Simulation summary

Formula, Symmetry, Case, expt., Theory, Remark, Result
Ba₄Nb₂O₉, P-3m1, -, -, r²SCAN, has imaginary modes, high-frequency dielectric constant 4.06; index of refraction 2.01; birefringence Δn 0.110; below-bandgap Fresnel reflectance 0.113; electronic polarizability 30.6 Å³ per formula unit; highest longitudinal-optic (LO) polar mode frequency 815 cm-1
Ba₂CdB₆O₁₂, R-3, -, -, r²SCAN, -, highest longitudinal-optic (LO) polar mode frequency 1520 cm-1
RuAsP, Pmn21, -, -, r²SCAN, -, largest component of the Pockels tensor 0.98 pm/V; maximum electro-optic figure of merit n³r 88.2 pm/V; maximum electro-optic figure of merit n³r/ε (ε along the field) 3.17 pm/V
YAgS₂, P3m1, electrons, -, HSE06 with spin–orbit coupling, -, "S (600 K, doping 1e+18 cm⁻³) -722 uV/K; S (600 K, doping 1e+19 cm⁻³) -524 uV/K; S (600 K, doping 1e+20 cm⁻³) -328 uV/K; S (600 K, doping 1e+21 cm⁻³) -151 uV/K"
CuMo₂SbO₈, C2/c, electrons, -, HSE06 with spin–orbit coupling, -, "S (600 K, doping 1e+18 cm⁻³) -742 uV/K; S (600 K, doping 1e+19 cm⁻³) -543 uV/K; S (600 K, doping 1e+20 cm⁻³) -346 uV/K; S (600 K, doping 1e+21 cm⁻³) -159 uV/K"
GeO₂, Ama2, -, GeO2 (P42/mnm): volume 9.26 Å³/atom (diffraction), r²SCAN, -, mean atomic volume 16.3 Å3/atom
Ta₄Rh₅Sb₅, I-4, 600 K, -, r²SCAN, -, median mean free path of heat carriers 60 nm; median group velocity of heat-carrying phonons 2.4 km/s; κ-weighted median phonon relaxation time 21 ps
2H-WTe₂, -, electrons, -, r2SCAN with spin–orbit coupling, "The undoped crystal's own electrons and holes change the coefficient by 10 μV/K or more up to 10¹⁹ per cm³ at 900 K, and the second set's often at heavier doping and lower temperature too. Those values hang on the gap, and on giving electrons and holes the same relaxation time. r2SCAN usually makes a gap too narrow. HSE06 gives these bands a gap of 0.98 eV", "S (300 K, doping 1e+18 cm⁻³) -584 uV/K; S (300 K, doping 1e+19 cm⁻³) -388 uV/K; S (300 K, doping 1e+20 cm⁻³) -205 uV/K; S (300 K, doping 1e+21 cm⁻³) -66 uV/K"
LN-type ZnTiO₃, -, -, -, r²SCAN, -, stiffness coefficient c11 342 GPa; stiffness coefficient c12 172 GPa; stiffness coefficient c13 123 GPa; stiffness coefficient c33 271 GPa; stiffness coefficient c44 69.3 GPa; stiffness coefficient c14 11.9 GPa
CaAu2Si2, I4/mmm, -, -, r²SCAN, -, electron-phonon resistivity at 300 K 13.0 μΩ·cm
BaSrF₂, R-3m, 300 K, -, r²SCAN, -, upper cut-off frequency enclosing 50% of the integrated spectral thermal conductivity κ(ω) 42 cm-1; upper cut-off frequency enclosing 90% of the integrated spectral thermal conductivity κ(ω) 88 cm-1
TbOsGa₃, Pm-3m, -, -, r²SCAN, -, superconducting gap Δ neglecting 4f magnetic moments 0.17 meV; relative variation of the superconducting energy gap with 4f local moments excluded 63 %; London magnetic penetration depth with 4f moments neglected 68 nm; superconducting coherence length without 4f magnetic moments 360 nm; Sommerfeld constant γ including the electron-phonon factor (1 + λ) 7.4 mJ/(K² mol of formula units); N_↑(EF) + N_↓(EF) 0.41 per eV per atom
Li₈CeO₆, R-3, -, -, r²SCAN, -, constant-volume specific heat capacity at 298 K 0.959 kJ/(kg K)
Pb2(SeO4)F2, C2/c, electrons, -, HSE06 with spin–orbit coupling, -, "S (600 K, doping 1e+18 cm⁻³) -723 uV/K; S (600 K, doping 1e+19 cm⁻³) -525 uV/K; S (600 K, doping 1e+20 cm⁻³) -328 uV/K; S (600 K, doping 1e+21 cm⁻³) -142 uV/K"
IrAsP, P2₁/c, holes, -, HSE06 with spin–orbit coupling, -, maximum power factor divided by relaxation time at 300 K with a Seebeck coefficient magnitude of at least 100 μV/K 8.0 ×10¹⁰ W/(m K² s); maximum power factor divided by relaxation time at 600 K with a Seebeck coefficient magnitude of at least 100 μV/K 37 ×10¹⁰ W/(m K² s)
Ca₂ZnBiN, P4/mmm, -, -, r²SCAN, -, rms displacement of Ca along c at 298 K 0.097 Å; r.m.s. amplitude of thermal vibration of Ca transverse to the c-axis at T = 298 K 0.091 Å; rms displacement of Zn along c at 298 K 0.078 Å; r.m.s. amplitude of thermal vibration of Zn transverse to the c-axis at T = 298 K 0.147 Å; rms displacement of Bi along c at 298 K 0.078 Å; r.m.s. amplitude of thermal vibration of Bi transverse to the c-axis at T = 298 K 0.098 Å